C2H2N2O (No. 62) | B1WC | calculated minimum direct energy gap: 5.373 eV
LiLaTe2 (No. 166) | sX-LDA | calculated minimum direct energy gap: 2.103 eV | directionally averaged hole effective mass (harmonic mean): 0.484 mₑ
okayamalite (Ca2B2SiO7), +2% axial strain in the [100] direction | AM05 | calculated minimum direct energy gap: 5.959 eV
Na3NbO8 (No. 121) | HSE06 hybrid DFT | calculated minimum direct energy gap: 4.636 eV
Mg2SiO4 (P-3m1) | r2SCAN meta-GGA | calculated minimum direct energy gap: 5.642 eV; vs measured: Mg2SiO4 (forsterite, Pnma): optical gap 7.5 eV (single crystal, onset of absorption, possibly excitonic, band gap may be higher, optical transmission)
Mg2Zn2S2TeSe (No. 6) | SCAN | calculated minimum direct energy gap: 1.537 eV
In2Al4As5P (No. 156) | GW (G0W0@HSE06) | calculated minimum direct energy gap: 2.037 eV
C14H16N2O6 (P-1), at 4 GPa | DD-r2SCANH | calculated minimum direct energy gap: 3.182 eV
calcium fluorotitanate (No. 225), ε_biax = +2% in the (001) plane, all other strains zero | GLLB-SC | calculated minimum direct energy gap: 8.095 eV
InGaTa2O8 (No. 8) | TASK | calculated minimum direct energy gap: 5.652 eV
CH3Cl (Cmc21) | r2SCAN0 | calculated minimum direct energy gap: 8.268 eV
magnesium germanium nitride (No. 166), +1% [1-100] uniaxial strain, lateral dimensions fixed | r2SCAN+D3(BJ) | calculated minimum direct energy gap: 3.509 eV; vs measured: MgGeN2 (Pna21): band gap 4.28 eV (film, optical transmittance)